Computed values

Crystal & Symmetry & Case & Functional & Mean atomic volume [Å³ per atom] & experiment \\
\hline
Ga$_4$ZnCdO$_8$ & F$\bar{4}$3m & - & DFT-PBE & 11.4 & - \\
YTaO4 & P-4m2 & - & RPBE & 12.0 & YTaO4 (P2/c): volume = 12.21 Å³/atom (diffraction) \\
ordered TiSi$_{0.5}$Ge$_{0.5}$ & C2/m & ε$_{biax}$ = -1.2% in the (010) plane & MACE-MPA-0 (machine-learned potential) & 15.2 & - \\
CoH3 & R-3c & - & SevenNet-l3i5 (machine-learned potential) & 5.3 & - \\